{"formula": "In4GaPAs4", "sg": "R3m", "case": "under biaxial strain of +1.5% in the (0001) plane", "xc": "PBEsol", "volume [Å³ per atom]": 27.1}
{"formula": "TiWGeSi3", "sg": "P4mm", "xc": "r2SCAN+SOC", "volume [Å³ per atom]": 14.1}
{"formula": "Mo2CuRh", "sg": "I4/mmm", "xc": "PBEsol", "minimum optical phonon frequency ω_min at the Γ point (imaginary modes negative) [cm^-1]": 132.4}
{"formula": "sodium manganese dioxide (NaMnO2)", "sg": "P2/c", "expt.": "NaMnO2 (C2/m): volume = 10.70 Å³/atom (diffraction)", "xc": "r2SCAN", "volume [Å³ per atom]": 10.7}